First-principles data

Q: What does PBEsol give for CaZn3O4 (Amm2) (-1% biaxial strain in the (010) plane)?
A: The volume per atom is 13.5 Å³/atom.

Q: What does r²SCAN give for InGaSTe (Fmmm) (at 1 GPa)?
A: The volume per atom is 26.8 Å³/atom.

Q: What does LDA give for alpha-Sn?
A: The volume per atom is 33.7 Å³/atom.
Experiment gives it a volume of 34.19 Å³/atom (diffraction).

Task: estimate the PBEsol result for Ga2Al3PSb4 (No. 160) (+1% biaxial strain in the (0001) plane).
Answer: volume per atom 27.5 Å³/atom

Q: What does MACE-MPA-0 (machine-learned potential) give for ReO3-type WO3 (+1.2% uniaxial strain along [111])?
A: The volume per atom is 14.4 Å³/atom.
When unstrained WO3 (P21/c) is measured, the volume is 13.22 Å³/atom (diffraction).

Q: What does PBE+D3(BJ) give for Mo3ReS8 (No. 187) (+1.6% biaxial strain in the (0001) plane)?
A: The volume per atom is 17.6 Å³/atom.

Task: estimate the PET-OMat-S+D3(BJ) (machine-learned potential) result for ordered In0.75Ga0.25Se (No. 156).
Answer: volume per atom 28.2 Å³/atom

Task: estimate the rev-vdW-DF2 result for Hf2Zr3S7Se3 (P3m1).
Answer: volume per atom 23.0 Å³/atom